[DFT-r2SCAN] ZrTa2V6 (space group I4_1/amd, no. 141): computed band gap = 0.00 eV
[DFT-r2SCAN] TlNi2S2 (space group I4/mmm, no. 139): volume = 18.3 A^3/atom [experiment: volume = 18.36 Å³/atom (diffraction)]